Computed values

CaCdCu4O6 [Pmm2], +1% biaxial strain in the (001) plane | r2SCAN meta-GGA | reflectance at 589 nm: 18.81 % | refractive index at 589 nm: 1.906 | extinction coefficient at 589 nm: 0.973 | refractive index at 193 nm: 1.805 | extinction coefficient at 193 nm: 0.912
CoNiAl2 [P4/mmm] | HSE06 hybrid DFT | lowest optical phonon at the zone centre (negative if imaginary): 177.8 cm⁻¹
BaSBr [#71] | r2SCAN meta-GGA (remark: doubtful) | hole mass (harmonic mean over directions): 3.415 m_e
AuCo4Ta [#216], FM state | WC (remark: doubtful) | net magnetic moment: 0.5 μB/atom
L10 iron platinum, P = 8 GPa | WC | density of states within about 0.2 eV of the Fermi level: 0.626 states/eV per atom | mean Fermi velocity: 5.075 10⁵ m/s | spin polarisation near the Fermi level: -30.07 % | largest spin moment on one atom: 2.769 μB | orbital moment of the most magnetic element: 0.076 μB; vs measured: FePt (P4/mmm): ordered moment 2.8 μB (for Fe, by neutron diffraction, on a bulk sample)
Nb2Mn3Au [P63/mmc] | MACE-MPA-0 (machine-learned potential) | formation energy: 0.0 eV/atom
Pt4K2SeS5 [#8] | evGW0@r²SCAN | calculated band gap: 2.2 eV
Cd6MgS7 [#160] | PET-OMAD-S (machine-learned potential) | lowest optical phonon at the zone centre (negative if imaginary): 22.49 cm⁻¹
Co3ZrTi2 [#123] | MACE-MPA-0 (machine-learned potential) | bulk modulus: 151 GPa
GaAl6NAs6 [Cm], +1.2% uniaxial strain along [100] | r2SCAN meta-GGA | lattice constant a: 16.92 Å | lattice constant b: 3.876 Å | lattice constant c: 9.498 Å | density: 3.994 g/cm³ | mean distance to the nearest neighbour: 2.302 Å | shortest distance from N to its first shell of neighbours: 1.926 Å
C20H16Br2 [#2] | vdW-DF3-opt2 | mean electron effective mass: 1.75 m_e
MoSnSe4 [#8] | r²SCAN+rVV10 | lattice constant a: 12.32 Å | lattice constant b: 3.518 Å | lattice constant c: 6.574 Å | density: 6.282 g/cm³ | mean distance to the nearest neighbour: 2.574 Å | β of the conventional cell: 100.1 °
bismuth oxyfluoride [#166], P = 6 GPa | HSE06 hybrid DFT | change in volume: -6.170 %
TiHf3C2O2 [#164] | DFT (PBEsol) | volume: 12 Å³/atom
Al6Cu3Ag [#156] | LAK | volume: 16 Å³/atom
ordered Zn0.5Cd0.5Te [#115], [110] axis strained uniaxially by -3% | r2SCAN meta-GGA | hole mass (harmonic mean over directions): 0.223 m_e | energy relative to the unstrained cell: 3.001 meV/atom | uniaxial stress, positive in tension: -0.928 GPa
GeH3Br [#36] | r²SCAN-L (remark: doubtful: it includes the strain energy of another functional's geometry) | formation energy: -0.2 eV/atom
ordered TiIn0.8Al0.2 [#123] | r2SCAN meta-GGA | density of states within about 0.2 eV of the Fermi level: 0.764 states/eV per atom
Ni7V [#225], +3% biaxial strain in (001), no Poisson relaxation | DFT (PBEsol) | net magnetic moment: 0.2 μB/atom
Al5Ni2Gd [#71] | DFT (PBEsol) | density: 5.274 g/cm³ | mean distance to the nearest neighbour: 2.432 Å | lattice constant a: 3.899 Å | lattice constant b: 7.037 Å | lattice constant c: 9.400 Å | mean distance from the Gd site to its 18 nearest neighbours: 3.312 Å
Cd4Hg2S3Se3 [#156], P = 1 GPa | SCAN0 | calculated smallest direct gap: 1.767 eV
Sn6AgPd [#2] | HSE06 hybrid DFT | density of states within about 0.2 eV of the Fermi level: 0.363 states/eV per atom
B2 RuTi | DFT-LDA (remark: without LO-TO splitting) | highest zone-center phonon frequency: 233 cm-1
ZnAu2Ba2 [#12], -0.8% biaxial strain parallel to (001) | HSE03 | calculated band gap: 0.0 eV
ZrGeSi4N8 [I-4] | PET-OMat-S (machine-learned potential) (remark: doubtful: the cell is unstable against strain in DFT) | elastic constant C44: 128.2 GPa | Poisson's ratio (Hill average): 0.328 | longitudinal speed of sound in a polycrystal: 8.626 km/s | transverse speed of sound in a polycrystal: 4.362 km/s | elastic Debye temperature: 654.1 K
ZrCaN2O8 [#147] | DFT-LDA (remark: doubtful) | mean electron effective mass: 4.74 m_e
GaRhNbLi [#216] | r2SCAN meta-GGA | calculated smallest direct gap: 1.201 eV
Al4Ni5Mn [#123] | mBEEF (remark: doubtful: it includes the strain energy of another functional's geometry) | formation energy: -0.7 eV/atom
PdNb2Ta8 [#12], [010] axis strained uniaxially by +0.8% | EV93 | calculated band gap: 0.0 eV
IrSn8 [P-62m] | r²SCAN+rVV10 | density of states within about 0.2 eV of the Fermi level: 0.459 states/eV per atom
ZrAg2Rb2Se4 [#21], P = 2 GPa | DFT (PBEsol) | calculated smallest direct gap: 1.864 eV
stannite-type InMn2CuSe4, [110] axis strained uniaxially by +0.5% | HSE06 hybrid DFT | lattice constant a: 5.881 Å | lattice constant c: 11.74 Å | density: 4.943 g/cm³ | mean distance to the nearest neighbour: 2.506 Å | shortest distance from In to its first shell of neighbours: 2.603 Å | longest distance from In to its first shell of neighbours: 2.604 Å; vs measured: unstrained InMn2CuSe4 (I-42m): a = 5.811, c = 11.574 Å (powder X-ray diffraction)